First-principles data

When Ba2NiSn6 (space group Amm2) is calculated with r²SCAN, the modulus of rigidity (G) is 25 GPa and the elastic modulus is 63 GPa.
We ran r²SCAN on Pt3Sr2 (space group R-3m) and found that its net magnetic moment μ is 0.0 μB per atom.
When COZr6 (space group R32) is calculated with r²SCAN, the net magnetic moment μ is 0.0 μB per atom.
We ran PBE0 on holmium titanate (space group Fd-3m) and found that its volume is 11 A^3/atom.
We ran r²SCAN on Ge4Ni3Sc2 (space group Cmce) and found that its compression modulus is 136 GPa.
We ran PBE0 on BaCa3F40Ti8 (space group Cm) and found that its mass density is 2.70 g cm⁻³ and its decomposition energy ΔEd (compound minus competing phases) is 26 meV/atom.
When interstitial B in Fe2CoSn (space group F-43m) is calculated with r²SCAN, the E_bind (single B interstitial) is -1.39 eV, the volume occupied by a single inserted B atom is 8.4 Å3 and the M_tot(host cell + one B atom) − M_tot(host cell) is -0.67 Bohr magnetons.
When the (021) surface of Mg3CdS4 (space group Cmmm) is calculated with r2SCAN+rVV10, the surface energy σ is 0.6 J m-2.
When a (102)-oriented surface of CdTe2Zn (space group I-42d) is calculated with the study of adsorption in HSE06+D4 (starting from r2SCAN's structures), the HSE06+D4 adsorption energy of hydrogen is 1.68 eV.
When AgNi2Pr2 (space group Cmmm) is calculated with r²SCAN, the volume is 21 A^3/atom.
When Pt on Al's site in GaAlAsP (space group R3m) is calculated with the study of a defect (r2SCAN, against HSE06's band edges), the formation energy of the defect with the Fermi level at mid-gap, under growth conditions that favour it is 2.83 eV.
When AlCdSbTe (space group R3m) is calculated with the study of doping limits (r2SCAN+rVV10, against HSE06's band edges), the upper limit of the Fermi level under n-type doping, measured down from the CBM is 0.40 eV and the EF − EV at the p-type doping limit is 0.29 eV.
When a (100)-oriented surface of Pt5Zn6 (space group Immm) is calculated with r²SCAN, the WF is 4.8 eV.
We ran r²SCAN on HfPdGe (space group Pnma) and found that its formation enthalpy is -0.9 eV/atom.
Experiment gives Cs2ZrO3 (Cmcm) a density of 5.2 g/cm³ (orthorhombic, theoretical (X-ray) density). We ran r²SCAN on Cs2ZrO3 (space group Cmcm) and found that its mass density is 5.15 g cm⁻³, its decomposition energy ΔEd (compound minus competing phases) is -70 meV/atom and its cohesive energy (E_coh) is 5.25 eV/atom.
Experiment gives Cu (Fm-3m) a cohesive energy of 3.51 eV per atom (with the zero-point energy taken out). Experiment gives Cu (fcc, Fm-3m) a density of 8.93 g/cm³. We ran r2SCAN+rVV10 on hcp copper and found that its mass density is 9.34 g cm⁻³, its cohesive energy (E_coh) is 4.12 eV/atom and its DOS at the Fermi level is 0.311 per eV per atom.
When Fe3Si2O8 (space group P21/c) (ion: Cu, by: interstitial, directions: 1) is calculated with a learned potential (on structures that it relaxed and DFT didn't), the MLIP migration barrier of interstitial Cu along the lowest-energy path is 2.802 eV.
When a (110)-oriented surface of chalcopyrite copper aluminum ditelluride is calculated with r²SCAN, the surface energy σ is 0.4 J m-2.
We ran r2SCAN+U on LuWO4 (space group Cmmm) and found that its compression modulus is 206 GPa.
We ran r2SCAN+rVV10 on a (210)-oriented surface of MgSr (space group Pm-3m) and found that its WF is 2.9 eV.
We ran HSE06 on Hf15MoO32 (space group P1) and found that its theoretical band-gap energy is 3.2 eV.
We ran HSE06 on As2Ga3LiTe2 (space group P-4m2) and found that its theoretical minimum direct band gap is 1.47 eV.
When cesium aluminate (space group Fd-3m) is calculated with r²SCAN, the mass density is 4.75 g cm⁻³, the decomposition energy ΔEd (compound minus competing phases) is -162 meV/atom and the cohesive energy (E_coh) is 5.26 eV/atom.
When AlCo3Tc2 (space group Cmmm) is calculated with r²SCAN, the mass density is 8.77 g cm⁻³, the decomposition energy ΔEd (compound minus competing phases) is 130 meV/atom, the cohesive energy (E_coh) is 5.13 eV/atom and the DOS at the Fermi level is 0.40 per eV per atom.